Crystal & Space group & Case & experiment & Functional & Electron affinity [eV] \\
\hline
GaAl2N3 & Cm, No. 8 & (101) surface plane, terminated by Al3N3 over Ga2AlN3, from the bulk band edges & - & r2SCAN & 2.20 \\
rocksalt CaTe & - & (210) surface plane, terminated by a half-occupied layer of CaTe over CaTe, from the bulk band edges & CaTe (Fm-3m): electron affinity = 3.53 eV (temperature dependence of conductivity and thermionic emission) & HSE06 & 2.73 \\
C20H12FeN8Pd & P-1, No. 2 & (001) surface plane, terminated by C2N2 over FePd, from the bulk band edges & - & r²SCAN+rVV10 & 4.02 \\
BaSr2GaO4F & I4/mcm, No. 140 & (100) surface plane, terminated by Sr over 2 O, from the bulk band edges & - & r2SCAN & -0.31 \\
ordered Mg0.5Zn0.5O & Pna2_1, No. 33 & (100) surface plane, terminated by MgZnO2 over MgZnO2, from the bulk band edges & - & HSE06 & 2.99 \\
β-BeO & - & (100) surface plane, terminated by BeO over BeO, from the bulk band edges & BeO (P63mc): electron affinity = 1.5 eV & r2SCAN & -0.61 \\
CuBSeS & I2_12_12_1, No. 24 & (110) surface plane, terminated by S over CuB, from the bulk band edges & - & r2SCAN & 3.36 \\
KSrPS4 & Pnma, No. 62 & (010) surface plane, terminated by a half-occupied layer of S over KSrPS2, from the bulk band edges & - & r²SCAN+rVV10 & 3.03 \\